At the WC level, HgZn4S3Se2 [R3m] (remark: doubtful: it includes the strain energy of another functional's geometry) shows a ΔHf of -0.6 eV/atom.

According to r²SCAN+SOC, ZrTi4VN6 [P3m1] (remark: doubtful: it includes the strain energy of another functional's geometry) has a ΔHf of -1.8 eV/atom.

In experiments on unstrained BeTe (F-43m), the density is 5.09 g/cm³. In experiments on unstrained BeTe (zincblende, F-43m), a = 5.627 Å. At the DFT (r2SCAN) level, zinc-blende beryllium telluride (+0.5% biaxial strain in the (111) plane) shows a length of lattice vector a of 5.678 Å, a crystallographic density Dx of 4.957 g/cm³, an average nearest-neighbor distance of 2.452 Å, a minimum distance from Te to its nearest neighbors of 2.452 Å, a d_max from Te to its first coordination shell of 2.461 Å and an out-of-plane strain ε⊥ for the (111) orientation of -0.192 %.

Measurements on Ba3P2 (phase not stated) find a formation enthalpy of -1.023 eV/atom (298 K). At the DFT (PBEsol) level, tribarium diphosphide [P-3m1] shows a ΔHf of -1.0 eV/atom.

According to DFT (PBEsol), ZrNbRuN3 [P6322] has an elastic modulus C33 of 632.9 GPa, an elastic modulus C44 of 128.7 GPa, a νH of 0.312, a speed of sound (longitudinal, polycrystalline) of 7.317 km s⁻¹, a transverse sound velocity vt of the polycrystalline aggregate of 3.821 km s⁻¹ and a Debye temperature from elastic constants of 576.9 K.

According to r²SCAN+D3(BJ), In2AlGa3Sb6 [P1] has a me* of 0.03 m_e.

According to DFT (r2SCAN), wolframite-type scandium orthotantalate has an incompressibility of 191 GPa.

At the DFT (r2SCAN) level, CuInGe2O6 [R3] shows a ΔHf of -1.4 eV/atom.